First-principles data

CrVO3 (chromium vanadium oxide) (space group R-3) by r²SCAN → computed minimum direct band gap 0.91 eV
AgBi3S5 (space group C2/m) by HSE06 → computed minimum direct band gap 1.17 eV [observed: band gap 0.6 eV (polycrystal, 295 K, diffuse reflectance absorption edge)]
ordered Cd0.5Zn0.5S (space group I-42d) by HSE06 → computed minimum direct band gap 2.64 eV
NaMn2AlO6 (space group R3) by HSE06 → computed minimum direct band gap 2.85 eV
BaAl2GeSe6 (space group P1) by HSEsol → computed minimum direct band gap 3.06 eV, mass density 4.68 g/cc, energy relative to the most stable decomposition products 21 meV atom⁻¹
Cs4AgBi (space group I41/amd) by PBE → computed minimum direct band gap 0.44 eV
InRhI6 (indium rhodium iodide) (space group R-3) by HSE06 → computed minimum direct band gap 1.27 eV
K2Mg(CO3)2 (space group R-3m) by PBE0 → computed minimum direct band gap 7.02 eV, mass density 2.74 g/cc, energy relative to the most stable decomposition products -5 meV atom⁻¹ [observed: density 2.671 g/cm³ (single crystal)]
wolframite-type MgWO4 (space group P2/c), no spin by r²SCAN → computed minimum direct band gap 3.88 eV [observed: MgWO4 (P2/c): optical gap 4.17 eV (at an unstated temperature, by ultraviolet–visible spectroscopy, on a sample made by solid-state reaction)]
Mg(OH)Cl (space group R3m) by HSE06 → computed minimum direct band gap 5.80 eV
KLi2P (potassium lithium phosphide) (space group Fm-3m) by HSE06 → computed minimum direct band gap 2.90 eV
K2Se3 (potassium selenide) (space group Cmc21) by r2SCAN+rVV10 → computed minimum direct band gap 1.09 eV
NaTlF4 (space group I41/amd) by HSE06 → computed minimum direct band gap 3.91 eV
La3NS3 (space group Pnma) by r²SCAN → computed minimum direct band gap 1.70 eV
KNaB2S4 (space group P-1) by HSE06 → computed minimum direct band gap 4.22 eV
CsMnCl2F (space group R3m) by r2SCAN+rVV10 → computed minimum direct band gap 3.15 eV
CsBi2F7 (space group C2/m) by HSE06 → computed minimum direct band gap 5.48 eV
NaBaAlF6 (sodium barium aluminum fluoride) (space group F-43m) by HSE06 → computed minimum direct band gap 9.64 eV
AgAuF6 (silver gold fluoride) (space group R-3m) by HSE06 → computed minimum direct band gap 2.62 eV
antiperovskite Sr3SnO (space group Pm-3m), treated as non-magnetic by r²SCAN → computed minimum direct band gap 0.05 eV
PdPtI4 (palladium platinum iodide) (space group P-1) by HSE06 → computed minimum direct band gap 1.52 eV
ordered Rb0.75Li0.25SbO3 (space group P3) by r²SCAN → computed minimum direct band gap 2.48 eV
AgTcO4 (silver technetium oxide) (space group I41/amd) by HSE06 → computed minimum direct band gap 3.33 eV
KBeH3 (potassium beryllium hydride) (space group Pnma) by HSE06 → computed minimum direct band gap 5.42 eV